Nb₂N₃(301) surface (No. 62) by LDA -> work function 5.30 eV
Tc₃CoGe₄ (No. 146) by r²SCAN -> shear modulus G 95 GPa, Young's modulus 244 GPa
TlTa₄Sb₁₁O₃₂ (No. 1) by r²SCAN -> net spin moment 0.00 Bohr magnetons per atom
TlGaF₆ (No. 148) by HSE06 -> computed VBM–CBM gap 5.02 eV
LaCuO₂(101̄) surface (No. 11) by r2SCAN+U+rVV10 -> γ_surf 0.36 J/m2
SrCa₂GeI₂ (No. 22) by HSE06 -> computed minimum direct band gap 1.14 eV
T2-Mo₅SiB₂(001) surface by RPBE -> O adsorption energy (RPBE) -1.52 eV
TiNb₄S₄(101̄) surface (No. 8) by RPBE -> H adsorption energy (RPBE) -0.02 eV
Ba₃SbBO₃ (No. 194) by HSE06 -> net spin moment 0.00 Bohr magnetons per atom
MoN2H2 (R3m) by r2SCAN+rVV10 -> V/N 7.9 Å³ per atom
ZrSnSe₃ (No. 11) by rev-vdW-DF2 -> V/N 27.5 Å³ per atom
AuBr (P3221) by HSE06+D3 -> V/N 28.4 Å³ per atom; vs experimental value: AuBr (I41/amd): volume 27.85 Å³/atom (diffraction)
pyrochlore Dy₂Ge₂O₇ by r²SCAN -> bulk elastic modulus 221 GPa
Ba₅Nb₃O₁₃ (No. 176) by HSE06 -> computed VBM–CBM gap 3.49 eV
LuCoC₂(211) surface (No. 38), non-spin-polarized by r²SCAN -> γ_surf 2.04 J/m2
FeCoSi₂ (No. 4) by revTPSS -> maximum on-site magnetic moment 0.64 Bohr magnetons, net magnetization 0.28 T, magnitude of the spin polarisation P at the Fermi energy 4 %, energy gain of the FM state over the most stable alternative spin configuration 23 meV per magnetic atom